Calculations on CoPb₂TeO₆ (space group R3̄) (+1.2% [0001] uniaxial strain) with PET-OMat-S (machine-learned potential) yield a volume of 13.4 Å3/atom. As measured, unstrained CoPb2TeO6 (Fm-3m) has a volume of 12.82 Å³/atom (diffraction). Calculations on wurtzite ZnSe (space group P6₃mc) (+1.5% [112̄0] uniaxial strain) with Stillinger-Weber (force field) yield a volume of 22.9 Å3/atom. In the lab, unstrained ZnSe (P63mc) shows a volume of 22.39 Å³/atom (diffraction). Calculations on ordered Sr₀.₅Ca₀.₅O (space group P3̄m1) (P3̄m1-ordered, unlike-pair fraction 25%) with rigid-ion Morse (force field) yield a volume of 15.3 Å3/atom. With DFT (r2SCAN), we obtain for Sr2Cu3O5 (space group Cmmm) a volume of 13.1 Å3/atom. With DFT (r2SCAN), we obtain for NiZnO₂ (space group Pmmm) a volume of 9.4 Å3/atom. Calculations on InCs₂Cl₅ (space group P4/mmm) (+0.5% [100] uniaxial strain) with DFT-PBEsol yield a volume of 34.9 Å3/atom. Calculations on Sn₂BaTe₃ (space group P3̄m1) with hybrid DFT (HSE06) yield a volume of 35.9 Å3/atom. With optB86b-vdW, we obtain for CO₂ (space group Cmce) (at 1 GPa) a volume of 13.0 Å3/atom. Experimentally, CO2 (Pa-3) at ambient pressure has a volume of 14.82 Å³/atom (150 K, diffraction).